DFT results

Compound	Space group	System	expt.	Theory	Remark	Result
FeAl2O4	I41/amd	-	FeAl2O4 (hercynite, Fd-3m): refractive index 1.835 (at 589 nm)	r²SCAN+U and HSE06	-	electronic dielectric constant 3.33; lattice contribution to the permittivity ε_latt 7.83; refractive index 1.83; birefringence 0.045; normal-incidence reflectance below the band gap 0.085; optical polarizability 7.07 Å³ per formula unit
chalcopyrite-ordered GaSb0.5As0.5	-	-	-	r2SCAN meta-GGA	-	rate of change of band-gap energy with temperature at 300 K -0.38 meV/K; zero-point renormalisation (ZPR) of Eg -56 meV; total bandgap shift (zero-point + thermal) at 300 K -135 meV; change in band gap from 0 to 300 K -79 meV; average electronic dielectric constant 13.50
cubic Rh7Mg4P6	#229	-	-	r2SCAN meta-GGA	-	Drude plasma frequency 2.4 eV; Fermi-surface rms of the electron group velocity 0.32 ×10⁶ m/s; N(EF) for both spins 0.30 per eV per atom; dimensionless electron–phonon coupling (EPC) strength λ 0.36; electron–phonon transport coupling constant λtr 0.38; λtr-weighted median phonon energy 22 meV
trigonal CrAg2O2	#164	-	-	r2SCAN meta-GGA	-	cell volume per atom 13.0 Å3/atom
pyrochlore Ni2Hg2OF6	-	for T = 300 K	-	r²SCAN+U	-	median mean free path of heat-carrying phonons 27 nm; median vg of heat-carrying phonons 1.8 km s⁻¹; median heat-carrier lifetime 15 ps
cubic MoCu2O4	#227	-	-	r2SCAN meta-GGA	has imaginary modes	minimum phonon frequency (negative if imaginary) -28 cm⁻¹; largest phonon frequency in the Brillouin zone 764 cm⁻¹; highest longitudinal-optic mode frequency at the Brillouin zone centre 748 cm⁻¹
tetragonal Bi3In5	#140	-	superconducting temperature 4.1 K (on a single crystal)	PBEsol + spin-orbit coupling	-	dimensionless electron–phonon coupling (EPC) strength λ 1.10; percentage of the electron-phonon coupling constant λ from the three lowest branches 22 %; Tc 3.7 K; superconducting critical temperature Tc (anisotropic calculation) 3.7 K; Tc^McMillan 3.8 K; Tc (Allen-Dynes) 4.1 K
pyrite-type PtN2	-	-	-	r²SCAN + spin-orbit coupling	-	S_undoped(900 K) 381 μV/K
cubic Ga7Ni3	#229	conduction-band electrons	-	r²SCAN + spin-orbit coupling	The undoped crystal's own electrons and holes change the coefficient by 10 μV/K or more up to 10²¹ per cm³ at 300 K, up to 10²¹ at 600 K and up to 10²¹ at 900 K, and the second set's often at heavier doping and lower temperature too. Those values hang on the overlap, and on giving electrons and holes the same relaxation time. HSE06 gives these bands no gap	Seebeck coefficient S at T = 900 K and doping concentration 1e+18 cm⁻³ -10 μV/K; Seebeck coefficient S at T = 900 K and doping concentration 1e+19 cm⁻³ -10 μV/K; Seebeck coefficient S at T = 900 K and doping concentration 1e+20 cm⁻³ -10 μV/K; Seebeck coefficient S at T = 900 K and doping concentration 1e+21 cm⁻³ -8 μV/K
monoclinic InMnCuSe3	#8	-	-	r²SCAN+rVV10	-	mean Cu on-site force constant 62 N/m; mean Mn on-site force constant 103 N/m; mean In on-site force constant 136 N/m; mean Se on-site force constant 128 N/m
hexagonal Hf2S	#194	-	-	r2SCAN meta-GGA	-	calculated bandgap energy 0.00 eV
La2GaN3	C2/c	holes	-	HSE06 + spin-orbit coupling	-	peak τ-scaled power factor σS²/τ at 300 K 11 ×10¹⁰ W/(m K² s); peak τ-scaled power factor σS²/τ at 600 K 25 ×10¹⁰ W/(m K² s); peak τ-scaled power factor σS²/τ at 900 K 31 ×10¹⁰ W/(m K² s)
tetragonal Ga2CuAsTe2	#119	conduction-band electrons	-	r²SCAN + spin-orbit coupling	The undoped crystal's own electrons and holes change the coefficient by 10 μV/K or more up to 10¹⁸ per cm³ at 600 K and up to 10¹⁹ at 900 K, and the second set's often at heavier doping and lower temperature too. Those values hang on the gap, and on giving electrons and holes the same relaxation time. r2SCAN usually makes a gap too narrow. HSE06 gives these bands a gap of 0.77 eV	peak τ-scaled power factor σS²/τ at 300 K 13 ×10¹⁰ W/(m K² s); peak τ-scaled power factor σS²/τ at 600 K 34 ×10¹⁰ W/(m K² s); peak τ-scaled power factor σS²/τ at 900 K 56 ×10¹⁰ W/(m K² s)
SrAu2P4	Fddd	at 300 K	-	r2SCAN meta-GGA	-	upper cut-off frequency enclosing 50% of the integrated spectral thermal conductivity κ(ω) 76 cm⁻¹; upper cut-off frequency enclosing 90% of the integrated spectral thermal conductivity κ(ω) 227 cm⁻¹
orthorhombic ordered MgTe0.75S0.25	#31	-	-	r²SCAN+rVV10	-	largest phonon frequency in the Brillouin zone 357 cm⁻¹; highest longitudinal-optic mode frequency at the Brillouin zone centre 357 cm⁻¹; DOS-weighted average phonon frequency ωav 180 cm⁻¹; θD (from mean phonon frequency) 346 K; largest phonon band gap 50 cm⁻¹; vibrational energy at 0 K 33.6 meV atom⁻¹
NiPtF6	P-31c	at 600 K	-	r²SCAN+U	-	κL along a in a single 100 nm grain 2.8 W/mK; κL along b in a single 100 nm grain 2.8 W/mK; intragranular κ_lat along the c axis (grain size 100 nm) 4.0 W/mK